Simulation summary

Task: estimate the WC result for CoAgSn2 (#31).
Answer: density of states within about 0.2 eV of the Fermi energy 0.576 states/eV per atom

Q: What does PBE0@PBE give for the SrSbBr (100) surface (#43) (film thickness 4.9 Å) (remark: doubtful: the cells may differ in a second way, such as a distortion that only some of them made, so their differences needn't come from the stated change)?
A: The conduction band minimum below the vacuum level is 3.18 eV.

Q: What does r2SCAN meta-GGA give for a neutral cobalt interstitial in Co3NiSi8 (#139) (24-atom supercell, elemental reference states) (remark: doubtful: it includes the strain energy of another functional's geometry)?
A: The ΔEf is 0.09 eV.

Task: estimate the r2SCAN meta-GGA result for a (111) film of Mo (about 10 Å thick).
Answer: electron work function 4.02 eV

Task: estimate the GGA-PBEsol result for the eta-AuSn4 (001) surface (#68) (film thickness 6.5 Å).
Answer: surface formation energy 0.58 J m-2

Q: What does r2SCAN meta-GGA give for the ScCuSi (10-10) surface (#189) (film thickness 11.0 Å)?
A: The density of states within about 0.2 eV of the Fermi energy is 0.252 states/eV per atom.

Q: What does r2SCAN meta-GGA give for rock salt CsF (#225)?
A: The volume per atom is 27.2 Å^3/atom.
Experiment gives it a volume of 27.11 Å³/atom (diffraction).

Task: estimate the GGA-PBEsol result for the Pt2Pd3 (110) surface (#71) (film thickness 9.1 Å).
Answer: electron work function 5.54 eV

Task: estimate the HSE06@PBE result for the Al4GeO8 (001) surface (#12) (film thickness 15.2 Å).
Answer: computed band gap 3.64 eV

Q: What does SevenNet-l3i5 (machine-learned potential) give for Ge4O2SeTe (Pm) (remark: doubtful: it includes the strain energy of another functional's geometry)?
A: The formation energy per atom is -0.50 eV atom⁻¹.

Q: What does r2SCAN meta-GGA give for L12 LaTl3 (#221)?
A: The lattice parameter a is 4.864 Å.
When it is measured, a = 4.806 Å (experimental value quoted from Gambino et al. 1968).

Task: estimate the HSE06 hybrid DFT result for a sheet of Bi5SbTe2Se7.
Answer: computed band gap 1.23 eV